Simulation summary

* KInSe2 (potassium indium selenide) (C2/c, #15): PBE lattice constant a 11.676 Å, lattice constant b 11.675 Å, lattice constant c 15.963 Å, cell angle β 100.59 degrees
* Bi2MnTe4 (bismuth manganese telluride) (R-3m, #166): vdW-DF-cx lattice constant a 4.288 Å, lattice constant c 40.619 Å [lab value: a = 4.331, c = 40.915 Å (powder X-ray diffraction refinement)]
* beta-GaS: B3LYP (remark: it relaxed far from the starting structure) lattice constant a 3.673 Å, lattice constant c 22.362 Å [lab value: a = 3.59, c = 15.44 Å (α, hexagonal)]
* hcp Dy (P6_3/mmc, #194): revTPSS lattice constant a 3.561 Å, lattice constant c 5.554 Å [lab value: a = 3.59 Å (hexagonal)]
* Cs3Sb2I9 (P-3m1, #164): BEEF-vdW lattice constant a 8.765 Å, lattice constant c 10.781 Å [lab value: a = 8.42, c = 10.386 Å]
* zinc-blende AlP (F-43m, #216): r2SCAN lattice constant a 5.475 Å [lab value: a = 5.451 Å (cubic)]
* tetragonal Ta5Si3: vdW-DF-cx lattice constant a 6.515 Å, lattice constant c 11.839 Å [lab value: a = 6.516, c = 11.873 Å (α, Cr5B3 type)]
* LaNi12B6 (lanthanum nickel boride) (Cmc2_1, #36): optB86b-vdW lattice constant a 9.569 Å, lattice constant b 7.377 Å, lattice constant c 11.036 Å [lab value: a = 9.598, b = 7.414, c = 11.075 Å (diffraction, on the paper's own axes)]
* intermetallic LaNi (Cmcm, #63): rVV10 lattice constant a 3.890 Å, lattice constant b 10.894 Å, lattice constant c 4.431 Å [lab value: a = 3.907, b = 10.81, c = 4.396 Å (on the paper's own axes)]
* intermetallic Pd2Ga (Pnma, #62): r²SCANh lattice constant a 5.561 Å, lattice constant b 4.046 Å, lattice constant c 7.749 Å [lab value: a = 5.483, b = 4.056, c = 7.786 Å (295 K, diffraction, on the paper's own axes)]
* B33 ZrNi (Cmcm): PBE0 lattice constant a 3.226 Å, lattice constant b 10.053 Å, lattice constant c 4.054 Å [lab value: a = 3.268, c = 4.101 Å (on the paper's own axes)]
* intermetallic TiAu2 (I4/mmm, #139): BEEF-vdW lattice constant a 3.479 Å, lattice constant c 8.724 Å [lab value: a = 3.419 Å]
* wulfenite (MoPbO4): PBE lattice constant a 5.510 Å, lattice constant c 12.313 Å [lab value: a = 5.435, c = 12.11 Å (wulfenite)]
* Tl2SeO4 (Pnma, #62): revTPSS (remark: it relaxed far from the starting structure) lattice constant a 7.970 Å, lattice constant b 5.843 Å, lattice constant c 11.482 Å [lab value: a = 7.939, b = 6.084, c = 10.965 Å (diffraction, on the paper's own axes)]
* Y5Sn3 (P63/mcm): r2SCAN lattice constant a 8.956 Å, lattice constant c 6.595 Å [lab value: a = 8.902, c = 6.536 Å (diffraction)]
* Cr2K3P3S12 (P2_1/c, #14): AM05 (remark: it relaxed far from the starting structure) lattice constant a 10.003 Å, lattice constant b 12.865 Å, lattice constant c 19.374 Å, cell angle β 113.33 degrees
* SmCsGeSe4 (P2_12_12_1, #19): revPBE+D3 lattice constant a 6.667 Å, lattice constant b 7.026 Å, lattice constant c 18.352 Å [lab value: a = 6.707, b = 7.067, c = 18.334 Å (298 K, diffraction, on the paper's own axes)]
* marcasite-type OsP2 (Pnnm, #58): RPBE lattice constant a 5.147 Å, lattice constant b 5.956 Å, lattice constant c 2.962 Å [lab value: a = 5.084, b = 5.874, c = 2.904 Å (120 K, diffraction, on the paper's own axes)]
* B2 AuY (Pm-3m, #221): vdW-DF3-opt2 lattice constant a 3.571 Å [lab value: a = 3.559 Å (diffraction)]
* MoI2 (molybdenum iodide) (Cmce, #64): BLYP (remark: it relaxed far from the starting structure) lattice constant a 19.203 Å, lattice constant b 13.330 Å, lattice constant c 13.328 Å [lab value: a = 15.803, b = 12.562, c = 12.562 Å (diffraction, on the paper's own axes)]
* CdSiO3 (P2_1/c, #14): PBE+D3 lattice constant a 7.003 Å, lattice constant b 7.320 Å, lattice constant c 15.157 Å, cell angle β 94.87 degrees [lab value: a = 6.946, b = 7.256, c = 15.07 Å (on the paper's own axes)]
* half-Heusler NiDySb: AM05 lattice constant a 6.253 Å [lab value: a = 6.308 Å (diffraction)]
* vulcanite CuTe: AM05 lattice constant a 3.190 Å, lattice constant b 3.944 Å, lattice constant c 7.577 Å [lab value: a = 3.15 Å (powder X-ray diffraction, on the paper's own axes)]
* Bi4O3(BO3)2 (P21/c): BLYP lattice constant a 11.448 Å, lattice constant b 6.835 Å, lattice constant c 11.380 Å, cell angle β 89.78 degrees
* Cs2Hg3I8 (cesium mercury iodide) (Cm, #8): optB88-vdW lattice constant a 7.411 Å, lattice constant b 22.026 Å, lattice constant c 7.694 Å, cell angle β 110.65 degrees
* UN (uranium nitride) (Fm-3m, #225): MS2 lattice constant a 4.815 Å [lab value: a = 4.889 Å (rock-salt, 298 K)]
* Ba4Ge3S9Cl2 (P6_3, #173): HSE06+D3 lattice constant a 9.679 Å, lattice constant c 11.922 Å [lab value: a = 9.82, c = 12.054 Å (293 K, diffraction)]
* L21 SnZrPd2: PBE+D3 lattice constant a 6.556 Å [lab value: a = 6.561 Å (cubic MnCu2Al-type full Heusler, 300 K, powder XRD)]
* WNa3O4Cl (P4/nmm, #129): r2SCAN lattice constant a 7.487 Å, lattice constant c 5.325 Å [lab value: a = 7.518, c = 5.36 Å (293 K, diffraction)]
* monoclinic NdPO4: r2SCAN lattice constant a 6.412 Å, lattice constant b 6.985 Å, lattice constant c 8.151 Å, cell angle β 126.19 degrees [lab value: b = 6.95 Å (diffraction, on the paper's own axes)]
* Na2ZnSn2S6 (Fdd2): r²SCAN0 lattice constant a 12.994 Å, lattice constant b 23.665 Å, lattice constant c 7.318 Å [lab value: a = 12.951, b = 23.58, c = 7.285 Å (293 K, diffraction, on the paper's own axes)]
* SnTi2C MAX phase (P6_3/mmc, #194): PBE+D3 lattice constant a 3.134 Å, lattice constant c 13.628 Å [lab value: a = 3.16, c = 13.67 Å (MAX phase)]